Simulation summary

Mn3N in No. 182
functional: r²SCAN
calculated bandgap energy: 0.00 eV

InMn2SmSi2O10 in No. 5, (100) face
functional: r²SCAN
surface energy per unit area: 0.73 J/m2

MnTe2 in No. 227, (111) face
functional: r²SCAN
surface energy per unit area: 0.36 J/m2

PtMn2SrTe6 in No. 1
functional: r²SCAN
net magnetization: 0.00 μB per atom

TiFeO3F in No. 9
functional: r2SCAN+U
highest magnetic moment on any atom: 3.91 μB
saturation magnetization: 0.00 T
energy by which FM order is favored over the best competing order: -81 meV per magnetic atom

MgSO4 in Cmcm, (112) surface
functional: r2SCAN+rVV10
surface energy per unit area: 0.64 J/m2

Hf3CN in No. 160
functional: r²SCAN
compression modulus: 195 GPa

La2ScGa in I4/mmm
functional: r²SCAN
ΔEf: -0.36 eV/atom

Ti2PtO6 in No. 10
functional: r²SCAN
D_calc: 6.77 g/cm³
energy above the lowest-energy combination of other phases: 19 meV/atom
cohesive energy of the solid: 5.97 eV/atom

GeSbSe in No. 52
functional: r2SCAN+rVV10
compression modulus: 24 GPa

InLiSe2 in No. 115
functional: r²SCAN
volume per atom: 26.1 Å³ per atom

BeLiSb in No. 216
functional: r²SCAN
D_calc: 4.17 g/cm³
cohesive energy of the solid: 2.88 eV/atom

ordered Mg0.5Cd0.5S in No. 33
functional: r2SCAN+rVV10
net magnetization: 0.00 μB per atom

Fe3CrSc2 in No. 194
functional: r²SCAN
D_calc: 5.69 g/cm³
cohesive energy of the solid: 4.29 eV/atom
Fermi-level density of states: 0.703 per eV per atom

Mn2SiC in No. 166, double counting: fixed, bands: r2scan, kelvin: 600
functional: r2SCAN+DMFT at 600 K with a fixed double counting, paramagnetic
PM-state E_gap (DMFT): 0.0 eV
largest persistent on-site moment along one axis in the paramagnetic DMFT solution: 0.80 μB
maximum root-mean-square z component of the instantaneous local moment in DMFT: 2.06 μB

Mo3CoS8 in No. 156, double counting: fixed, bands: r2scan, kelvin: 600
functional: r2SCAN+DMFT at 600 K with a fixed double counting
percentage of magnetic-ion-derived states at the poorer edge of the DMFT gap Eg, reported as 0 if Eg is zero or set by a wide band: 0.00 %

Al2BaLi4P4 in No. 71
functional: r²SCAN
ΔEf: -0.94 eV/atom

RhYS3 in No. 62
functional: r2SCAN+rVV10
D_calc: 5.33 g/cm³
cohesive energy of the solid: 5.38 eV/atom

AuGaHfO3 in Pbca
functional: r²SCAN
D_calc: 10.75 g/cm³
energy above the lowest-energy combination of other phases: 86 meV/atom
cohesive energy of the solid: 5.95 eV/atom
Fermi-level density of states: 0.04 per eV per atom

Ga3Cr2Ti3O in No. 193
functional: r²SCAN
highest magnetic moment on any atom: 2.74 μB
saturation magnetization: 0.00 T
abs(P(EF)): 0.00 %
energy by which FM order is favored over the best competing order: -396 meV per magnetic atom

Ti3Co20B6 in Fm-3m
functional: r²SCAN
net magnetization: 0.81 μB per atom
expt.: Ti3Co20B6 (phase not stated): saturation moment per atom 0.469 μB (4.2 K, at 1.8 T)

NiLiO2 in No. 88
functional: r2SCAN+U
ΔEf: -1.51 eV/atom
expt.: NiLiO2 (R-3m): formation enthalpy -593.2 kJ/mol (powder, 298 K, high-temperature oxide melt drop solution calorimetry)

Ta5LaN4 in No. 29
functional: r²SCAN
volume per atom: 14.6 Å³ per atom

MgY2O4 in No. 12
functional: r²SCAN
ΔEf: -3.53 eV/atom